Computed values

Al2SbSe4 [P4/nnc, #126]
functional: r2SCAN+rVV10
lattice thermal conductivity along a at 300 K by the Boltzmann equation in r2SCAN: 2.17 W/(m K)
lattice thermal conductivity along b at 300 K by the Boltzmann equation in r2SCAN: 2.17 W/(m K)
lattice thermal conductivity along c at 300 K by the Boltzmann equation in r2SCAN: 4.33 W/(m K)
free path beyond which half of the heat is carried at 300 K by the Boltzmann equation in r2SCAN: 64.3 nm
mean lattice thermal conductivity with one isotope of each element at 300 K by the Boltzmann equation in r2SCAN: 2.94 W/(m K)
share of the heat-carrying phonons' scattering that is by four-phonon collisions at 300 K by the Boltzmann equation in r2SCAN: 5.9 %

MgGeAs2 [I-42d, #122]
functional: r2SCAN meta-GGA
lattice thermal conductivity along a at 300 K by the Boltzmann equation in r2SCAN: 15.27 W/(m K)
lattice thermal conductivity along b at 300 K by the Boltzmann equation in r2SCAN: 15.27 W/(m K)
lattice thermal conductivity along c at 300 K by the Boltzmann equation in r2SCAN: 17.16 W/(m K)
free path beyond which half of the heat is carried at 300 K by the Boltzmann equation in r2SCAN: 169.4 nm
mean lattice thermal conductivity with one isotope of each element at 300 K by the Boltzmann equation in r2SCAN: 16.26 W/(m K)
share of the heat-carrying phonons' scattering that is by four-phonon collisions at 300 K by the Boltzmann equation in r2SCAN: 9.4 %

ordered Cd0.75Zn0.25Se [P-43m, #215]
functional: r2SCAN+rVV10
lattice thermal conductivity along a at 300 K by the Boltzmann equation in r2SCAN: 4.99 W/(m K)
lattice thermal conductivity along b at 300 K by the Boltzmann equation in r2SCAN: 4.99 W/(m K)
lattice thermal conductivity along c at 300 K by the Boltzmann equation in r2SCAN: 4.99 W/(m K)
free path beyond which half of the heat is carried at 300 K by the Boltzmann equation in r2SCAN: 104.6 nm
mean lattice thermal conductivity with one isotope of each element at 300 K by the Boltzmann equation in r2SCAN: 5.06 W/(m K)
share of the heat-carrying phonons' scattering that is by four-phonon collisions at 300 K by the Boltzmann equation in r2SCAN: 27.6 %

ZnMg2O3 [P-3m1, #164]
functional: r2SCAN meta-GGA
lattice thermal conductivity along a at 300 K by the Boltzmann equation in r2SCAN: 14.34 W/(m K)
lattice thermal conductivity along b at 300 K by the Boltzmann equation in r2SCAN: 14.34 W/(m K)
lattice thermal conductivity along c at 300 K by the Boltzmann equation in r2SCAN: 9.06 W/(m K)
free path beyond which half of the heat is carried at 300 K by the Boltzmann equation in r2SCAN: 13.1 nm
mean lattice thermal conductivity with one isotope of each element at 300 K by the Boltzmann equation in r2SCAN: 13.05 W/(m K)
share of the heat-carrying phonons' scattering that is by four-phonon collisions at 300 K by the Boltzmann equation in r2SCAN: 8.9 %

LuBiTe3 [R3m]
functional: r2SCAN+rVV10
lattice thermal conductivity along a at 300 K by the Boltzmann equation in r2SCAN: 2.86 W/(m K)
lattice thermal conductivity along b at 300 K by the Boltzmann equation in r2SCAN: 2.86 W/(m K)
lattice thermal conductivity along c at 300 K by the Boltzmann equation in r2SCAN: 0.90 W/(m K)
free path beyond which half of the heat is carried at 300 K by the Boltzmann equation in r2SCAN: 43.5 nm
mean lattice thermal conductivity with one isotope of each element at 300 K by the Boltzmann equation in r2SCAN: 2.22 W/(m K)
share of the heat-carrying phonons' scattering that is by four-phonon collisions at 300 K by the Boltzmann equation in r2SCAN: 6.6 %

SmZnPO [R-3m]
functional: r2SCAN meta-GGA
lattice thermal conductivity along a at 300 K by the Boltzmann equation in r2SCAN: 10.77 W/(m K)
lattice thermal conductivity along b at 300 K by the Boltzmann equation in r2SCAN: 10.77 W/(m K)
lattice thermal conductivity along c at 300 K by the Boltzmann equation in r2SCAN: 5.82 W/(m K)
free path beyond which half of the heat is carried at 300 K by the Boltzmann equation in r2SCAN: 75.8 nm
mean lattice thermal conductivity with one isotope of each element at 300 K by the Boltzmann equation in r2SCAN: 9.44 W/(m K)
share of the heat-carrying phonons' scattering that is by four-phonon collisions at 300 K by the Boltzmann equation in r2SCAN: 6.4 %

CdAlSbTe [R3m]
functional: r2SCAN+rVV10
lattice thermal conductivity along a at 300 K by the Boltzmann equation in r2SCAN: 9.09 W/(m K)
lattice thermal conductivity along b at 300 K by the Boltzmann equation in r2SCAN: 9.09 W/(m K)
lattice thermal conductivity along c at 300 K by the Boltzmann equation in r2SCAN: 6.57 W/(m K)
free path beyond which half of the heat is carried at 300 K by the Boltzmann equation in r2SCAN: 53.9 nm
mean lattice thermal conductivity with one isotope of each element at 300 K by the Boltzmann equation in r2SCAN: 8.40 W/(m K)
share of the heat-carrying phonons' scattering that is by four-phonon collisions at 300 K by the Boltzmann equation in r2SCAN: 20.9 %

MgSrBaP2 [Cmc21, #36]
functional: r2SCAN+rVV10
lattice thermal conductivity along a at 300 K by the Boltzmann equation in r2SCAN: 3.92 W/(m K)
lattice thermal conductivity along b at 300 K by the Boltzmann equation in r2SCAN: 1.67 W/(m K)
lattice thermal conductivity along c at 300 K by the Boltzmann equation in r2SCAN: 2.91 W/(m K)
free path beyond which half of the heat is carried at 300 K by the Boltzmann equation in r2SCAN: 34.7 nm
mean lattice thermal conductivity with one isotope of each element at 300 K by the Boltzmann equation in r2SCAN: 2.86 W/(m K)
share of the heat-carrying phonons' scattering that is by four-phonon collisions at 300 K by the Boltzmann equation in r2SCAN: 4.7 %

BiCsO2 [C2/c, #15]
functional: r2SCAN meta-GGA
lattice thermal conductivity along a at 300 K by the Boltzmann equation in r2SCAN: 1.29 W/(m K)
lattice thermal conductivity along b at 300 K by the Boltzmann equation in r2SCAN: 0.58 W/(m K)
lattice thermal conductivity along c at 300 K by the Boltzmann equation in r2SCAN: 2.27 W/(m K)
free path beyond which half of the heat is carried at 300 K by the Boltzmann equation in r2SCAN: 12.2 nm
mean lattice thermal conductivity with one isotope of each element at 300 K by the Boltzmann equation in r2SCAN: 1.35 W/(m K)
share of the heat-carrying phonons' scattering that is by four-phonon collisions at 300 K by the Boltzmann equation in r2SCAN: 16.9 %

ZnMg2Te3 [Cc, #9]
functional: r2SCAN meta-GGA
lattice thermal conductivity along a at 300 K by the Boltzmann equation in r2SCAN: 11.07 W/(m K)
lattice thermal conductivity along b at 300 K by the Boltzmann equation in r2SCAN: 10.14 W/(m K)
lattice thermal conductivity along c at 300 K by the Boltzmann equation in r2SCAN: 11.11 W/(m K)
free path beyond which half of the heat is carried at 300 K by the Boltzmann equation in r2SCAN: 256.7 nm
mean lattice thermal conductivity with one isotope of each element at 300 K by the Boltzmann equation in r2SCAN: 11.01 W/(m K)
share of the heat-carrying phonons' scattering that is by four-phonon collisions at 300 K by the Boltzmann equation in r2SCAN: 16.9 %

MgCdSeS [P3m1]
functional: r2SCAN meta-GGA
lattice thermal conductivity along a at 300 K by the Boltzmann equation in r2SCAN: 10.69 W/(m K)
lattice thermal conductivity along b at 300 K by the Boltzmann equation in r2SCAN: 10.69 W/(m K)
lattice thermal conductivity along c at 300 K by the Boltzmann equation in r2SCAN: 7.53 W/(m K)
free path beyond which half of the heat is carried at 300 K by the Boltzmann equation in r2SCAN: 39.9 nm
mean lattice thermal conductivity with one isotope of each element at 300 K by the Boltzmann equation in r2SCAN: 9.97 W/(m K)
share of the heat-carrying phonons' scattering that is by four-phonon collisions at 300 K by the Boltzmann equation in r2SCAN: 19.7 %

luzonite-type In3GaAs4 [P-43m]
functional: r2SCAN+rVV10
lattice thermal conductivity along a at 300 K by the Boltzmann equation in r2SCAN: 18.07 W/(m K)
lattice thermal conductivity along b at 300 K by the Boltzmann equation in r2SCAN: 18.07 W/(m K)
lattice thermal conductivity along c at 300 K by the Boltzmann equation in r2SCAN: 18.07 W/(m K)
free path beyond which half of the heat is carried at 300 K by the Boltzmann equation in r2SCAN: 286.1 nm
mean lattice thermal conductivity with one isotope of each element at 300 K by the Boltzmann equation in r2SCAN: 18.11 W/(m K)
share of the heat-carrying phonons' scattering that is by four-phonon collisions in r2SCAN with dispersion forces at 300 K: 15.4 %
expt.: Ga0.25In0.75As (alloy, F-43m): thermal conductivity = 8 W/(m K) (polycrystal, 300 K)

AlCdAgTe3 [Cm, #8]
functional: r2SCAN meta-GGA
lattice thermal conductivity along a at 300 K by the Boltzmann equation in r2SCAN: 1.88 W/(m K)
lattice thermal conductivity along b at 300 K by the Boltzmann equation in r2SCAN: 2.25 W/(m K)
lattice thermal conductivity along c at 300 K by the Boltzmann equation in r2SCAN: 1.86 W/(m K)
free path beyond which half of the heat is carried at 300 K by the Boltzmann equation in r2SCAN: 83.9 nm
mean lattice thermal conductivity with one isotope of each element at 300 K by the Boltzmann equation in r2SCAN: 1.99 W/(m K)
share of the heat-carrying phonons' scattering that is by four-phonon collisions at 300 K by the Boltzmann equation in r2SCAN: 25.0 %

θ-Al2O3 [C2/m]
functional: r2SCAN+rVV10
lattice thermal conductivity along a at 300 K by the Boltzmann equation in r2SCAN: 29.79 W/(m K)
lattice thermal conductivity along b at 300 K by the Boltzmann equation in r2SCAN: 53.54 W/(m K)
lattice thermal conductivity along c at 300 K by the Boltzmann equation in r2SCAN: 35.86 W/(m K)
free path beyond which half of the heat is carried at 300 K by the Boltzmann equation in r2SCAN: 53.7 nm
mean lattice thermal conductivity with one isotope of each element at 300 K by the Boltzmann equation in r2SCAN: 40.12 W/(m K)
share of the heat-carrying phonons' scattering that is by four-phonon collisions at 300 K by the Boltzmann equation in r2SCAN: 3.2 %
expt.: Al2O3 (R-3c): thermal conductivity = 35.6 W/(m K) (in the basal plane, 295 K, laser flash); Al2O3 (sapphire, R-3c): thermal conductivity = 40 W/(m K) (single crystal, along c, 298 K)

Sc2TeS2 [P-3m1]
functional: r2SCAN+rVV10
lattice thermal conductivity along a at 300 K by the Boltzmann equation in r2SCAN: 1.75 W/(m K)
lattice thermal conductivity along b at 300 K by the Boltzmann equation in r2SCAN: 1.75 W/(m K)
lattice thermal conductivity along c at 300 K by the Boltzmann equation in r2SCAN: 2.24 W/(m K)
free path beyond which half of the heat is carried at 300 K by the Boltzmann equation in r2SCAN: 10.8 nm
mean lattice thermal conductivity with one isotope of each element at 300 K by the Boltzmann equation in r2SCAN: 1.92 W/(m K)
share of the heat-carrying phonons' scattering that is by four-phonon collisions at 300 K by the Boltzmann equation in r2SCAN: 10.0 %

beta-Sr2SiO4 [P21/c]
functional: r2SCAN meta-GGA
lattice thermal conductivity along a at 300 K by the Boltzmann equation in r2SCAN: 1.63 W/(m K)
lattice thermal conductivity along b at 300 K by the Boltzmann equation in r2SCAN: 2.28 W/(m K)
lattice thermal conductivity along c at 300 K by the Boltzmann equation in r2SCAN: 1.58 W/(m K)
free path beyond which half of the heat is carried at 300 K by the Boltzmann equation in r2SCAN: 13.8 nm
mean lattice thermal conductivity with one isotope of each element at 300 K by the Boltzmann equation in r2SCAN: 1.81 W/(m K)
share of the heat-carrying phonons' scattering that is by four-phonon collisions at 300 K by the Boltzmann equation in r2SCAN: 13.4 %

AlCdSbSe [R3m, #160]
functional: r2SCAN+rVV10
lattice thermal conductivity along a at 300 K by the Boltzmann equation in r2SCAN: 9.31 W/(m K)
lattice thermal conductivity along b at 300 K by the Boltzmann equation in r2SCAN: 9.31 W/(m K)
lattice thermal conductivity along c at 300 K by the Boltzmann equation in r2SCAN: 7.62 W/(m K)
free path beyond which half of the heat is carried at 300 K by the Boltzmann equation in r2SCAN: 71.3 nm
mean lattice thermal conductivity with one isotope of each element at 300 K by the Boltzmann equation in r2SCAN: 8.93 W/(m K)
share of the heat-carrying phonons' scattering that is by four-phonon collisions at 300 K by the Boltzmann equation in r2SCAN: 20.2 %

beta-Ca2SiO4 [P21/c]
functional: r2SCAN meta-GGA
lattice thermal conductivity along a at 300 K by the Boltzmann equation in r2SCAN: 2.58 W/(m K)
lattice thermal conductivity along b at 300 K by the Boltzmann equation in r2SCAN: 3.40 W/(m K)
lattice thermal conductivity along c at 300 K by the Boltzmann equation in r2SCAN: 2.63 W/(m K)
free path beyond which half of the heat is carried at 300 K by the Boltzmann equation in r2SCAN: 12.7 nm
mean lattice thermal conductivity with one isotope of each element at 300 K by the Boltzmann equation in r2SCAN: 2.90 W/(m K)
share of the heat-carrying phonons' scattering that is by four-phonon collisions at 300 K by the Boltzmann equation in r2SCAN: 12.5 %

ordered MgSe0.5S0.5 [P-4m2, #115]
functional: r2SCAN meta-GGA
lattice thermal conductivity along a at 300 K by the Boltzmann equation in r2SCAN: 22.04 W/(m K)
lattice thermal conductivity along b at 300 K by the Boltzmann equation in r2SCAN: 22.04 W/(m K)
lattice thermal conductivity along c at 300 K by the Boltzmann equation in r2SCAN: 17.10 W/(m K)
free path beyond which half of the heat is carried at 300 K by the Boltzmann equation in r2SCAN: 99.4 nm
mean lattice thermal conductivity with one isotope of each element at 300 K by the Boltzmann equation in r2SCAN: 21.83 W/(m K)
share of the heat-carrying phonons' scattering that is by four-phonon collisions in r2SCAN at 300 K: 10.4 %

URh2O6 [P42/mnm, #136]
functional: r2SCAN meta-GGA
lattice thermal conductivity along a at 300 K by the Boltzmann equation in r2SCAN: 21.03 W/(m K)
lattice thermal conductivity along b at 300 K by the Boltzmann equation in r2SCAN: 21.03 W/(m K)
lattice thermal conductivity along c at 300 K by the Boltzmann equation in r2SCAN: 23.51 W/(m K)
free path beyond which half of the heat is carried at 300 K by the Boltzmann equation in r2SCAN: 78.6 nm
mean lattice thermal conductivity with one isotope of each element at 300 K by the Boltzmann equation in r2SCAN: 21.93 W/(m K)
share of the heat-carrying phonons' scattering that is by four-phonon collisions at 300 K by the Boltzmann equation in r2SCAN: 2.8 %

Ag2CdSnTe4 [I-42m]
functional: r2SCAN meta-GGA
lattice thermal conductivity along a at 300 K by the Boltzmann equation in r2SCAN: 1.34 W/(m K)
lattice thermal conductivity along b at 300 K by the Boltzmann equation in r2SCAN: 1.34 W/(m K)
lattice thermal conductivity along c at 300 K by the Boltzmann equation in r2SCAN: 1.16 W/(m K)
free path beyond which half of the heat is carried at 300 K by the Boltzmann equation in r2SCAN: 52.3 nm
mean lattice thermal conductivity with one isotope of each element at 300 K by the Boltzmann equation in r2SCAN: 1.28 W/(m K)
share of the heat-carrying phonons' scattering that is by four-phonon collisions at 300 K by the Boltzmann equation in r2SCAN: 33.2 %

NbO5As [P4/n, #85]
functional: r2SCAN meta-GGA
lattice thermal conductivity along a at 300 K by the Boltzmann equation in r2SCAN: 10.86 W/(m K)
lattice thermal conductivity along b at 300 K by the Boltzmann equation in r2SCAN: 10.86 W/(m K)
lattice thermal conductivity along c at 300 K by the Boltzmann equation in r2SCAN: 5.81 W/(m K)
free path beyond which half of the heat is carried at 300 K by the Boltzmann equation in r2SCAN: 35.1 nm
mean lattice thermal conductivity with one isotope of each element at 300 K by the Boltzmann equation in r2SCAN: 9.19 W/(m K)
share of the heat-carrying phonons' scattering that is by four-phonon collisions at 300 K by the Boltzmann equation in r2SCAN: 6.0 %

GaIn2Cu3Se6 [C2, #5]
functional: r2SCAN meta-GGA
lattice thermal conductivity along a at 300 K by the Boltzmann equation in r2SCAN: 5.40 W/(m K)
lattice thermal conductivity along b at 300 K by the Boltzmann equation in r2SCAN: 5.76 W/(m K)
lattice thermal conductivity along c at 300 K by the Boltzmann equation in r2SCAN: 5.63 W/(m K)
free path beyond which half of the heat is carried at 300 K by the Boltzmann equation in r2SCAN: 221.2 nm
mean lattice thermal conductivity with one isotope of each element at 300 K by the Boltzmann equation in r2SCAN: 5.62 W/(m K)
share of the heat-carrying phonons' scattering that is by four-phonon collisions at 300 K by the Boltzmann equation in r2SCAN: 16.0 %

In8SbAs7 [F-43m]
functional: r2SCAN meta-GGA
remark: without scattering by electrons
lattice thermal conductivity along a at 300 K by the Boltzmann equation in r2SCAN: 16.50 W/(m K)
lattice thermal conductivity along b at 300 K by the Boltzmann equation in r2SCAN: 16.50 W/(m K)
lattice thermal conductivity along c at 300 K by the Boltzmann equation in r2SCAN: 16.50 W/(m K)
mean lattice thermal conductivity with one isotope of each element at 300 K by the Boltzmann equation in r2SCAN: 16.54 W/(m K)
lattice thermal conductivity in its best direction at 300 K by the Boltzmann equation in r2SCAN: 16.50 W/(m K)